How well do first-principles methods describe rhombohedral Gd2Co17?

Net moment. Calculations give 0.751 μB/atom with DFT (r2SCAN). Experiment gives 0.721 μB (saturation moment per atom, Th2Zn17 type, 4.2 K).

Volume. Calculations give 12.63 Å³/atom with DFT (r2SCAN). Measurements give 13.01 Å³/atom (diffraction).

Density. Calculations give 9.1 g/cm³ with DFT (r2SCAN). In the lab it is 8.87 g/cm³ (Th2Zn17 type, single crystal).